Calculated properties

With bond-order (force field), we obtain for Cd4Se3Te (R3m) an atomic volume of 29.0 A^3/atom.
With r2SCAN+SOC, we obtain for ScIn₂Al₂N₅ (Cm) an atomic volume of 13.1 A^3/atom.
Calculations on Pd₂Ni₃ (Pm) with r²SCAN yield an atomic volume of 12.6 A^3/atom.
With r²SCAN, we obtain for Ba₂MgF₆ (I4/mmm) an atomic volume of 14.8 A^3/atom.
Calculations on Cd₅S₃Se₂ (Cm) with PBEsol yield an atomic volume of 26.1 A^3/atom.
With r²SCAN, we obtain for Co2PtNi2Al5 (P4/mmm) an atomic volume of 12.1 A^3/atom.
With vdW-DF-C09, we obtain for Zr3AuN (Pm-3m) an atomic volume of 17.2 A^3/atom.
Calculations on Pd4Ag3AuZn2 (Amm2) with PET-OMAD-S (machine-learned potential) yield an atomic volume of 15.0 A^3/atom.
With PET-OMAD-S (machine-learned potential), we obtain for Nb₅Ru₆Pd (Immm) an atomic volume of 15.2 A^3/atom.
With PET-MAD-S 1.6 (machine-learned potential), we obtain for copper indium telluride (CuInTe₂) (R3m) an atomic volume of 30.1 A^3/atom. In the lab, CuInTe2 (I-42d) shows a volume of 29.33 Å³/atom (diffraction).
Calculations on SiGe (P2₁) with MACE-MPA-0 (machine-learned potential) yield an atomic volume of 20.1 A^3/atom.
With MACE-MPA-0 (machine-learned potential), we obtain for Bi₂PbSnO₆ (R3) an atomic volume of 16.4 A^3/atom.